Computed values

Na2Ta7Nb2C9 (space group I4/mmm)
functional: revTPSS
volume: 13 Å³ per atom

Ce2Ta2C3 (space group Cmmm)
functional: DFT (r2SCAN)
volume: 15 Å³ per atom

Hf3Zn2C2 (space group R-3m)
functional: DFT (r2SCAN)
volume: 15 Å³ per atom

Ni$_{2}$CuGe$_{3}$ (space group Cmmm, no. 65)
functional: DFT (r2SCAN)
volume: 14 Å³ per atom

SrTm$_{2}$Se$_{4}$ (space group Pnma, no. 62)
functional: r2SCAN+rVV10
volume: 27 Å³ per atom

LiCuGa$_{2}$O$_{4}$ (space group P$\bar{3}$m1, no. 164)
functional: DFT (r2SCAN)
volume: 10 Å³ per atom

Sr$_{4}$As$_{2}$Se (space group I$\bar{4}$2d, no. 122)
functional: DFT (r2SCAN)
volume: 30 Å³ per atom

RbGaC$_{9}$Te$_{2}$ (space group C2/m, no. 12)
functional: r2SCAN+rVV10
volume: 18 Å³ per atom

WB$_{2}$ (space group R$\bar{3}$m, no. 166)
functional: DFT (r2SCAN)
volume: 9 Å³ per atom
expt.: WB2 (P6/mmm): volume 8.03 Å³/atom (diffraction)

Nb$_{2}$VRe (space group P4/mmm, no. 123), no spin
functional: DFT (r2SCAN)
volume: 16 Å³ per atom

Cs$_{2}$SnTe$_{3}$ (space group P$\bar{1}$, no. 2)
functional: DFT (r2SCAN)
volume: 49 Å³ per atom

ScHfO$_{3}$(OH) (space group P2$_{1}$/c, no. 14)
functional: DFT (r2SCAN)
volume: 10 Å³ per atom

TbP (space group Fm-3m)
functional: DFT (r2SCAN)
volume: 23 Å³ per atom
expt.: volume 23.00 Å³/atom (diffraction)

RaCd$_{2}$As$_{2}$ (space group Pnma, no. 62)
functional: r2SCAN+rVV10
volume: 28 Å³ per atom

In7GeCAs7S32 (space group P1), no spin
functional: r2SCAN+rVV10
volume: 25 Å³ per atom

HgZnO2 (space group R-3m)
functional: r2SCAN+rVV10
volume: 13 Å³ per atom

LaMgGe (space group Cmcm, no. 63)
functional: DFT (r2SCAN)
volume: 29 Å³ per atom

Ba$_{3}$GeO (space group P4$_{2}$/nmc, no. 137)
functional: r2SCAN+rVV10
volume: 30 Å³ per atom

LaY$_{2}$CoNiZnSi$_{5}$S (space group Pmmn, no. 59)
functional: DFT (r2SCAN)
volume: 17 Å³ per atom

Zr6In4C3H2 (space group P-3m1)
functional: DFT (r2SCAN)
volume: 17 Å³ per atom

Mo2Te3 (space group P21/m)
functional: rev-vdW-DF2
volume: 26 Å³ per atom

La$_{2}$ZnNiO$_{6}$ (space group P2$_{1}$/c, no. 14)
functional: r2SCAN+U
volume: 12 Å³ per atom

Ba2HfS5 (space group P-1)
functional: DFT (r2SCAN)
volume: 27 Å³ per atom

LiLu$_{2}$AgO$_{4}$ (space group P2/m, no. 10)
functional: r2SCAN+rVV10
volume: 14 Å³ per atom